Calculated properties

MgSn [P-6m2]
functional: PBEsol
volume per atom: 23.8 Å³/atom

Hg4CdSe4Te [Imm2]
functional: PET-OMat-S (machine-learned potential)
volume per atom: 31.9 Å³/atom

2H-copper(I) aluminate, -1.2% (11-20) biaxial strain
functional: rigid-ion Morse (force field)
volume per atom: 9.7 Å³/atom
experimental value: unstrained CuAlO2 (P63/mmc): volume 9.99 Å³/atom (diffraction)

In6Zr3HfMg2 [I4mm], pressurized to 3 GPa
functional: PBEsol
volume per atom: 20.7 Å³/atom

CdMgS2 [R3m], uniaxially strained by +0.5% along [0001]
functional: revTPSS
volume per atom: 24.3 Å³/atom

B3 calcia
functional: r2SCAN-L
volume per atom: 17.7 Å³/atom
experimental value: CaO (Fm-3m): volume 13.92 Å³/atom (300 K, diffraction)

YW2B6 [P6/mmm]
functional: OFR2
volume per atom: 9.6 Å³/atom

AlCu4Sc [F-43m]
functional: MS-B86bl
volume per atom: 13.8 Å³/atom

AlGa5N4Sb2 [P3m1]
functional: r2SCAN
volume per atom: 16.7 Å³/atom

Sn3Si7 [I-4m2], pressurized to 1 GPa
functional: PET-OMAD-S (machine-learned potential)
volume per atom: 23.4 Å³/atom

Ruddlesden–Popper Ti2Sr3O7 [I4/mmm]
functional: PBEsol
volume per atom: 12.7 Å³/atom
experimental value: volume 12.92 Å³/atom (diffraction)

HgCdSTe [Pmm2]
functional: HSE06
volume per atom: 30.3 Å³/atom

RuOsSrO6 [P312]
functional: MACE-MPA-0 (machine-learned potential)
volume per atom: 14.6 Å³/atom

Al2YLa [Amm2]
functional: LAK
volume per atom: 28.5 Å³/atom

CuPt-type Ga2AsSb
functional: PET-MAD-S 1.6 (machine-learned potential)
volume per atom: 25.8 Å³/atom

barium zincate [Cmcm]
functional: r2SCAN
volume per atom: 15.5 Å³/atom
experimental value: BaZnO2 (P3121): volume 16.84 Å³/atom (diffraction)